Calculated properties

Calculations on CsNaF2 (No. 123) with PBEsol yield a frequency of the lowest Γ-point optical mode (negative values denote imaginary frequencies) of -165.9 cm⁻¹.
With WC, we obtain for wurtzite SiC a frequency of the lowest Γ-point optical mode (negative values denote imaginary frequencies) of 253.8 cm⁻¹.
With LDA, we obtain for K3Cl2I (No. 187) (at 4 GPa) a frequency of the lowest Γ-point optical mode (negative values denote imaginary frequencies) of 73.41 cm⁻¹ and a ⟨ε_∞⟩ of 3.001.
Calculations on Na2Zn2CSe (P4mm) with PET-OMat-S (machine-learned potential) yield a frequency of the lowest Γ-point optical mode (negative values denote imaginary frequencies) of 45.06 cm⁻¹.
Calculations on SrTiO3 (P4mm) with PBEsol yield a frequency of the lowest Γ-point optical mode (negative values denote imaginary frequencies) of -32.72 cm⁻¹, a ⟨ε_∞⟩ of 6.261, a mean long-wavelength refractive index of 2.502 and an optical anisotropy Δn (n_e − n_o) of -0.032. When SrTiO3 (Pm-3m) is measured, the refractive index is 2.49 (average index). When SrTiO3 (cubic perovskite, Pm-3m) is measured, the electronic permittivity is 5.1 (single crystal, ellipsometry). When SrTiO3 (phase not stated) is measured, the size of the birefringence is 0.001 (single crystal, 99% 18O-substituted, ferroelectric, approximate low-temperature maximum, zero field, rotating analyzer).
Calculations on Pb3S2Se (No. 10) with PET-OMat-S (machine-learned potential) yield a frequency of the lowest Γ-point optical mode (negative values denote imaginary frequencies) of -26.97 cm⁻¹.
With LDA, we obtain for InAlSb2 (P-4m2) (at 4 GPa) a frequency of the lowest Γ-point optical mode (negative values denote imaginary frequencies) of 35.93 cm⁻¹.
Calculations on ZrHfO4 (I-4m2) (on the lattice of ZrTiO4) with MACE-MPA-0+D3(BJ) (machine-learned potential) yield a frequency of the lowest Γ-point optical mode (negative values denote imaginary frequencies) of 73.14 cm⁻¹.
With PBEsol, we obtain for MgZnO2 (No. 187) a frequency of the lowest Γ-point optical mode (negative values denote imaginary frequencies) of 197.2 cm⁻¹, a ⟨ε_∞⟩ of 3.921 and a mean long-wavelength refractive index of 1.980.
Calculations on SrAu2 (P6/mmm) (-1.5% biaxial strain in the (0001) plane, other dimensions held) with PBE+D3(BJ) yield a frequency of the lowest Γ-point optical mode (negative values denote imaginary frequencies) of 48.62 cm⁻¹.
Calculations on AuScPb2 (No. 225) with PBE yield a frequency of the lowest Γ-point optical mode (negative values denote imaginary frequencies) of 42.99 cm⁻¹.
Calculations on cubic BaTiO3 (No. 221) with LDA yield a frequency of the lowest Γ-point optical mode (negative values denote imaginary frequencies) of -154.5 cm⁻¹, a ⟨ε_∞⟩ of 6.801, a mean long-wavelength refractive index of 2.608 and an optical anisotropy Δn (n_e − n_o) of 0.000. As measured, it has a refractive index of 2.4 (cubic perovskite, single crystal, paraelectric phase). As measured, BaTiO3 (P4mm) has an electronic permittivity of 5.4. As measured, BaTiO3 (tetragonal, P4mm) has a size of the birefringence of 0.072 (single crystal, at 546.1 nm).